DFT results

DFT (LDA) predicts that TiNbCN [R3m] has a density of states within about 0.2 eV of the Fermi level of 0.334 states/eV per atom and a mean Fermi velocity of 6.509 10⁵ m/s. DFT (PBEsol) gives the magnesium cadmium telluride MgCdTe2 [R3m] a volume of 34 Å³ per atom. PET-OMat-S (machine-learned potential) gives Li2CuPb intermetallic [F-43m] a formation energy of -0.2 eV per atom. DFT (PBEsol) predicts that SnSiO4 [Cmmm] has a density of 5.872 g/cm³, a mean distance to the nearest neighbour of 1.836 Å, a lattice constant a of 6.271 Å, a lattice constant b of 6.433 Å, a lattice constant c of 2.955 Å and a mean distance from the Si site to its 6 nearest neighbours of 1.828 Å. PBEsol+D3 gives GeSSe [P3m1] (uniaxial strain ∥ [0001]: -1.5%, transverse dimensions constant) an energy relative to the unstrained cell of 0.835 meV/atom and a uniaxial stress, positive in tension of -0.582 GPa. SevenNet-0 (machine-learned potential) predicts that the magnesium iron bromide Mg2FeBr6 [Fm-3m] (remark: without LO-TO splitting) has a highest zone-center phonon of 306 cm⁻¹. PBE+D3 gives In2PSb [P-4m2] a lowest optical phonon at the zone centre (negative if imaginary) of 45.96 cm⁻¹. DFT (PBEsol) gives the calcium oxide CaO a volume of 14 Å³ per atom. Measurements on it find a volume of 13.97 Å³/atom (293 K, diffraction). DFT (r2SCAN) predicts that the thallium scandium selenide TlScSe2 [I4/mcm] has an electron effective mass of 0.40 electron masses. DFT (PBEsol) predicts that MAX-phase Ti2AlN (-1.2% (0001) biaxial strain) has a resistivity from phonons at 300 K (in the basal plane) of 15.48 μΩ cm, a resistivity from phonons at 300 K (along c) of 21.37 μΩ cm, an electron-phonon coupling constant λ of 0.238 and an electrons' mean free path at 300 K of 9.274 nm. Experimentally, unstrained Ti2AlN (211 MAX phase, P63/mmc) has a resistivity of 34.3 μΩ cm (300 K, sample b, residual resistivity ratio 2.8). Experimentally, unstrained Ti2AlN (P63/mmc) has a resistivity of 39 μΩ cm (295 K). DFT (PBE) predicts that B2 PdCu (-1.5% (110) biaxial strain) (remark: doubtful) has a density of states within about 0.2 eV of the Fermi level of 0.668 states/eV per atom and a mean in-plane stress, positive in tension of -4.605 GPa. DFT (PBE) gives CdBeSSe [R3m] a hole mass (harmonic mean over directions) of 0.388 m_e. HSE06@PBE gives the gallium phosphide GaP (under 0.5 GPa) a computed smallest direct gap of 2.844 eV. Experiment gives GaP (F-43m) at ambient pressure a smallest direct gap of 2.9 eV (300 K). DFT (PBEsol) predicts that the tantalum niobium carbide TaNbC2 [P4/mmm] has a volume of 11 Å³ per atom. PET-OMAD-S (machine-learned potential) gives the hafnium niobium carbide HfNbC2 [P4/nmm] (2/2 superlattice) a formation energy of -0.8 eV per atom. DFT (PBEsol) predicts that Mo2CGe [P63/mmc] (constrained to the Ti2CGe lattice) has a density of states within about 0.2 eV of the Fermi level of 0.562 states/eV per atom. DFT (PBEsol) gives NaSbF6 [Fm-3m] (+1.5% axial strain in the [111] direction) (remark: without LO-TO splitting) a highest zone-center phonon of 627 cm⁻¹. DFT (r2SCAN) gives B2AlN3 [I-4m2] (remark: doubtful) an electron effective mass of 0.42 electron masses. DFT (r2SCAN) predicts that PtSn2 intermetallic [Fm-3m] (constrained to the PtAl2 lattice) has a computed band gap of 0.0 eV. DFT (PBEsol) predicts that rock-salt ZrN [Fm-3m] has a density of 7.397 g/cm³, a mean distance to the nearest neighbour of 2.277 Å, a lattice constant a of 4.555 Å and a mean distance from the Zr site to its 6 nearest neighbours of 2.277 Å. In experiments on it, the density is 7.349 g/cm³ (NaCl type, X-ray density) and a = 4.61 Å (rock salt). PET-OMAD-S (machine-learned potential) predicts that defect chalcopyrite HgGa2Se4 [I-4] (remark: without LO-TO splitting) has a highest zone-center phonon of 250 cm⁻¹. DFT (LDA) predicts that the barium ruthenium tantalum oxide Ba2RuTaO6 [Fm-3m] has a volume of 13 Å³ per atom. DFT (PBEsol) gives the scandium indium nitride ScInN2 [R3m] (-0.8% (0001) biaxial strain) an elastic constant C33 of 240.1 GPa, an elastic constant C44 of 32.54 GPa, an energy relative to the unstrained cell of 1.669 meV/atom, a mean in-plane stress, positive in tension of -2.220 GPa, a Poisson's ratio (Hill average) of 0.362 and a longitudinal speed of sound in a polycrystal of 6.255 km/s. DFT (PBEsol) gives white tin (Sn) (under 4 GPa) a volume of 25 Å³ per atom. Experimentally, Sn (I41/amd) at ambient pressure has a volume of 27.06 Å³/atom (298 K, diffraction).